First-principles data

Formula; Symmetry; System; Theory; Remark; Result; observed
matlockite-type SrFBr; -; -; DFT-PBEsol; -; "lowest optical-branch frequency at the BZ center (negative for an imaginary mode) 90.93 cm^-1; mean electronic dielectric constant ε∞ 3.329; orientationally averaged refractive index in the long-wavelength limit 1.825; optical birefringence (extraordinary minus ordinary) -0.041"; refractive index 1.711 (powder, at 589 nm, along c, grain immersion in white light)
CuPt-ordered GaP0.5As0.5; -; -; vdW-DF2; -; volume 24 Å^3/atom; -
ordered Sn0.2Si0.8; R-3m, No. 166; -; DFT-PBE; -; volume 23 Å^3/atom; -
ordered CdTe0.5Se0.5; P-4m2, No. 115; -; hybrid DFT (HSE06); -; computed bandgap 1.3 eV; -
hexagonal LaCl3; -; -; rSCAN; doubtful: it includes the strain energy of another functional's geometry; E_f -2.8 eV atom⁻¹; formation enthalpy -1071.1 kJ/mol (298.15 K)
Ba2SnTiO6; P4/mmm; at 4 GPa; DFT (r2SCAN); -; "lattice parameter a 4.043 Å; unit cell dimension c 8.055 Å; density ρ 6.774 g/cc; avg. NN distance rNN 2.157 Å; shortest bond length from Sn to its first coordination sphere 2.022 Å; longest center-to-vertex distance in the Sn coordination polyhedron 2.084 Å"; -
SrZnSn2O6 (strontium zinc tin oxide); P4/mmm, No. 123; -; DFT-PBE; -; E_f -1.5 eV atom⁻¹; -
FeCo intermetallic; R-3m, No. 166; -; DFT-PBE; -; "density of states N(E) averaged over approximately EF ± 0.2 eV 1.091 states/eV per atom; mean magnitude of the group velocity on the Fermi surface 2.834 10⁵ m/s; spin polarization near EF -66.37 %; maximum local spin moment 2.557 μB"; Fe0.5Co0.5 (alloy): ordered moment 2.9 μB (for Fe, neutron diffraction)
SiO2; C2/c, No. 15; ε_[100] = -0.75%, uniaxial; PET-OMAD-S+D3(BJ) (machine-learned potential); -; "total energy per atom referenced to zero strain 0.176 meV atom⁻¹; uniaxial stress (+ tensile, − compressive) -0.547 GPa"; -
BiScO3 (bismuth scandium oxide); P3m1, No. 156; -; GW (G0W0 from LDA); -; computed lowest direct band-gap energy E_dir 2.265 eV; -
ZnHgSeTe; P3m1, No. 156; -; hybrid DFT (HSE06); -; computed lowest direct band-gap energy E_dir 0.663 eV; -
InBAsP; Pmm2, No. 25; -; DFT (LDA); doubtful: it includes the strain energy of another functional's geometry; E_f 0.1 eV atom⁻¹; -
FeCl2 (iron chloride); C2/m, No. 12; -; DFT-PBEsol; not the ground state; net magnetization 0.0 μ_B/atom; FeCl2 (R-3m): saturation moment per atom 1.467 μB (single crystal, in a saturating field, 4.2 K, saturation magnetisation above the metamagnetic transition)
SnO (tin oxide); -; atomically thin sheet; MS2; -; electron affinity 2.5 eV; -
4H hexagonal Ag; -; P63/mmc starting geometry; PBE+D3(BJ); doubtful: it includes the strain energy of another functional's geometry; energy relative to hcp -3.57 meV atom⁻¹; -
Zr2As3PS12; Pm, No. 6; -; HSE06@PBE; -; computed lowest direct band-gap energy E_dir 2.291 eV; -